DFT results

Compound  Symmetry  System  Method  Mean atomic volume [A^3/atom]  measured
Al-Cu compound Al2Cu  I4/mmm  at p = 3 GPa  SevenNet-l3i5 (machine-learned potential)  14.1  Al2Cu (I4/mcm) at ambient pressure: volume = 14.96 Å³/atom (diffraction)
Al2TaNbO8  Cm  +0.75% biaxial strain in the (001) plane  MACE-MPA-0+D3(BJ) (machine-learned potential)  12.2  -